crystal	symmetry	case	theory	remark	result	experiment
GaAl2P3	P3m1	-	r2SCANh	-	theoretical minimum direct band gap 2.92 eV; mass per unit volume 2.94 g/cc; decomposition energy (negative if stable) 2 meV per atom	-
Lu$_3$Ta$_2$O$_9$(OH)	Pc, no. 7	-	r2SCANh	-	theoretical minimum direct band gap 4.99 eV; theoretical band gap in the presence of spin-orbit coupling 4.81 eV; mass per unit volume 9.46 g/cc; decomposition energy (negative if stable) 47 meV per atom	-
NaCuZrS$_3$	Cmcm, no. 63	-	HSE06	-	theoretical minimum direct band gap 1.42 eV	band gap 1.4 eV (powder, diffuse reflectance)
r-boron monosulfide	-	-	HSE06	-	theoretical minimum direct band gap 4.27 eV	-
Tl4SnSe2S2	Cc	-	HSE06	-	theoretical minimum direct band gap 2.03 eV	-
SbAsO$_3$	P2$_1$/c, no. 14	-	HSE06	-	theoretical minimum direct band gap 4.69 eV	-
As$_4$Se$_2$S$_3$	P2$_1$/m, no. 11	-	r2SCAN+D4	-	theoretical minimum direct band gap 2.04 eV	-
Ra$_2$BiInO$_5$	Cc, no. 9	-	HSE06	-	theoretical minimum direct band gap 1.60 eV	-
Si$_4$As$_2$S$_{11}$	Cm, no. 8	-	HSE06	-	theoretical minimum direct band gap 3.12 eV	-
Rb2Na3TlO4	P21/m	-	r²SCAN	-	theoretical minimum direct band gap 1.85 eV	-
SrAuF	P4/nmm, no. 129	-	HSEsol	-	theoretical minimum direct band gap 0.64 eV; theoretical band gap in the presence of spin-orbit coupling 0.55 eV; mass per unit volume 8.34 g/cc; decomposition energy (negative if stable) 122 meV per atom	-
Sb2O3	Cmc21	-	HSE06	-	theoretical minimum direct band gap 3.85 eV; theoretical band gap in the presence of spin-orbit coupling 3.84 eV	Sb2O3 (Fd-3m): optical gap 4.0 eV (roughly, for indirect transitions, at an unstated temperature, by optical measurements); Sb2O3 (Pccn): band gap 3.32 eV (powder, UV-Vis diffuse reflectance)
CrTaO4	P2/c	-	r²SCAN	-	theoretical minimum direct band gap 2.20 eV	CrTaO4 (alloy, P42/mnm): band gap 2.82 eV (UV-vis diffuse reflectance)
Ca$_2$HgSn	Fm$\bar{3}$m, no. 225	-	HSE06	-	theoretical minimum direct band gap 0.25 eV	-
LuOCl (lutetium oxychloride)	P4/nmm, no. 129	-	r2SCAN+D4	-	theoretical minimum direct band gap 5.50 eV	-
CdAl2GeN4	Cmc21	-	r²SCAN	-	theoretical minimum direct band gap 2.22 eV	-
Ca$_2$CO$_2$F$_4$	Cmc2$_1$, no. 36	-	PBE	-	theoretical minimum direct band gap 5.95 eV	-
Cr(OH)$_2$	C2/m, no. 12	-	HSE06	-	theoretical minimum direct band gap 3.37 eV	-
BaSrHf2O6	Pmc21	-	HSE06	-	theoretical minimum direct band gap 5.49 eV	-
Ca$_3$NbN$_3$	Cmcm, no. 63	-	HSE06	-	theoretical minimum direct band gap 1.20 eV	-
Ba$_2$Pb(BO$_3$)$_2$	C2/m, no. 12	-	HSE06	-	theoretical minimum direct band gap 4.09 eV	-
LiBiO$_2$	P4mm, no. 99	-	HSE06	-	theoretical minimum direct band gap 2.57 eV	-
SrPrCrO$_4$	I4mm, no. 107	-	r2SCAN+U	4f levels left out	theoretical minimum direct band gap 2.78 eV	-
AlCrO$_3$	R3c, no. 161	-	r²SCAN	-	theoretical minimum direct band gap 2.87 eV	-
MgAl2Se4	R-3m	-	r2SCAN+rVV10	-	theoretical minimum direct band gap 1.75 eV	-
V2ClF5	Imm2	-	r²SCAN	-	theoretical minimum direct band gap 0.93 eV	-
KAuSe	Cmcm	-	HSE06	-	theoretical minimum direct band gap 3.08 eV	-
CsNa(OH)$_2$·4H$_2$O	P4mm, no. 99	-	r2SCAN+rVV10	-	theoretical minimum direct band gap 4.93 eV	-
Cs$_2$HfTe$_3$	Cmcm, no. 63	NSP calculation	PBE	-	theoretical minimum direct band gap 0.99 eV	-
NaAgO$_2$	P2$_1$/c, no. 14	-	HSE06	-	theoretical minimum direct band gap 2.30 eV	-
MgPdBr$_6$	Pnn2, no. 34	-	HSE06	-	theoretical minimum direct band gap 1.80 eV	-
SnI$_2$F$_2$	R3, no. 146	-	HSE06	-	theoretical minimum direct band gap 1.42 eV	-